MN12-SX gives Bi₃AgS₆ (space group P-1) a theoretical bandgap of 0.00 eV.
HISS predicts that SiS2 (space group Pna21) (+0.75% biaxial strain in the (001) plane) has a lowest optical-branch frequency at the BZ center (negative for an imaginary mode) of 94.47 cm^-1.
HSE06 hybrid DFT gives caesium metaphosphate (CsPO₃) (space group Immm) a maximum zone-centre phonon frequency ω_max of the modelled cell of 1299 cm^-1.
r2SCAN meta-GGA predicts that Co₄Ru₂ScZrC₂ (space group I4/mmm) has a DOS near EF (about ±0.4 eV) of 0.479 states/eV per atom, a spin polarisation of the electronic states near the Fermi level of -7.81 %, a maximum zone-centre phonon frequency ω_max of the modelled cell of 778.4 cm^-1, a maximum local spin moment of 0.904 μ_B and a mixing energy relative to ScRuCo₂C and ZrRuCo₂C in the P4/mmm structure of -5.923 meV per atom.
PET-MAD-S 1.6 (machine-learned potential) predicts that sodium hexafluorozirconate(IV) (Na₂ZrF₆) (space group P-31m) has an incompressibility of 48 GPa.
r2SCAN meta-GGA predicts that IrBa (space group R-3m) has a (ρλ)_c of 111.6 10⁻¹⁶ Ω m².
CAM-B3LYP gives Cu4Hg2SiGeS8 (space group Pm) (-1% uniaxial strain along [100]) a theoretical bandgap of 4.29 eV.
SevenNet-0+D3(BJ) (machine-learned potential) predicts that CsO₄Br (space group I4₁/amd) has a volume of 20.7 Å³/atom. Experimentally, it has a volume of 20.42 Å³/atom (diffraction).
r2SCAN+D3(BJ) gives SnHf₂S₄Se₂ (space group Cm) a mean distance between the tin site and the 6 closest atoms of 2.619 Å.
rev-vdW-DF2 predicts that RhKSe₂ (space group R-3m) has a theoretical bandgap of 0.68 eV.
r2SCAN meta-GGA gives CdRb₂F₂Cl₂ (space group I4/mmm) (pressurized to 1.5 GPa) (remark: without LO-TO splitting) a highest Γ-point phonon frequency of 349 cm^-1.
PET-OMat-S (machine-learned potential) gives InLiNa₂I₄ (space group I4/mmm) a formation energy per atom of -1.14 eV per atom.
AM05 gives Ga₂CuPt₄Y (space group P4/mmm) (remark: doubtful: it includes the strain energy of another functional's geometry) a formation energy per atom of -0.64 eV per atom.
Tersoff (force field) gives wurtzite zinc monoxide (space group P6₃mc) (+1.6% equibiaxial strain in (10-10)) an E(ε) − E(0) of 4.188 meV per atom and a mean in-plane normal stress in the tension-positive convention of 3.617 GPa.
r2SCAN meta-GGA gives trigermanium tetranitride (Ge₃N₄) (space group I-43d) a volume of 11.3 Å³/atom.
SCAN gives AgYAs (space group P-6m2) (remark: doubtful: it includes the strain energy of another functional's geometry) a formation energy per atom of -0.82 eV per atom.
MS1 gives AuPdCa₂P₂ (space group P-6m2) a volume of 20.6 Å³/atom.
TASK gives LaSeCl (space group F-43m) a median optical excitation energy of 7.332 eV.
DFT (PBEsol) predicts that La2HfZrGe2 (space group Immm) has a theoretical bandgap of 0.00 eV.
rVV10 gives Tl2CuAgS2 (space group P-4m2) a volume of 23.0 Å³/atom.
r2SCAN meta-GGA gives ZrHf₂S₆ (space group Cm) a relative permittivity εr (electronic contribution, averaged over directions) of 8.665 and a mean long-wavelength refractive index of 2.944.
r2SCAN meta-GGA predicts that L12 HfPt3 (space group Pm-3m) (-2.25% biaxial strain in the (001) plane) (remark: without LO-TO splitting) has a highest Γ-point phonon frequency of 181 cm^-1.
GAM gives Zr₂CN (space group Pnnm) a volume of 12.6 Å³/atom.
HSE06 hybrid DFT predicts that Sr2CuInO3S (space group P4/nmm) (+1.6% biaxial strain in the (001) plane) has a theoretical bandgap of 1.94 eV. Experimentally, unstrained Sr2CuInO3S (P4/nmm) has a band gap of 2.29 eV (powder, diffuse reflectance).
r2SCAN meta-GGA gives ZnNi2In (space group P63/mmc) a calculated density of 8.779 g/cm^3, an average distance from each atom to its closest neighbor of 2.485 Å, a lattice parameter a of 4.085 Å, a c-axis lattice parameter of 7.792 Å and a mean distance between the zinc site and the 6 closest atoms of 2.447 Å.
PET-OMat-S (machine-learned potential) predicts that GaIn₃P₃Sb (space group R3m) (-1.5% [1-100] uniaxial strain) has a lowest optical-branch frequency at the BZ center (negative for an imaginary mode) of 37.00 cm^-1.
GW (G₀W₀@HSE06) gives CdCaAsH (space group P6₃mc) (using the CaCdPH cell parameters) a theoretical min. direct gap of 2.665 eV.
HSE06 hybrid DFT gives MnAu2 (space group I4/mmm) (remark: without LO-TO splitting) a highest Γ-point phonon frequency of 177 cm^-1.
DFT (PBEsol) gives Al₃AuRu₂ (space group Cmmm) (remark: without LO-TO splitting) a highest Γ-point phonon frequency of 344 cm^-1.
r2SCAN+rVV10 predicts that InAlSc (space group F-43m) has a theoretical bandgap of 0.00 eV.
DFT (PBEsol) gives ordered KTe₀.₅Se₁.₅ (space group Cc) (using the K₂TeS₃ cell parameters) a lowest optical-branch frequency at the BZ center (negative for an imaginary mode) of 39.27 cm^-1, a relative permittivity εr (electronic contribution, averaged over directions) of 6.135 and a mean long-wavelength refractive index of 2.477.
r2SCAN meta-GGA gives SnHfSi2O8 (space group P2/m) a volume of 10.0 Å³/atom.